Computed values

Experimentally, MgGeN2 (Pna21) has a band gap of 4.28 eV (film, optical transmittance). magnesium germanium nitride (MgGeN2) (R-3m, rhombohedral) ((0001) biaxial strain, ε = +1%) was studied in DFT (r2SCAN), where its calculated band gap equals 2.92 eV.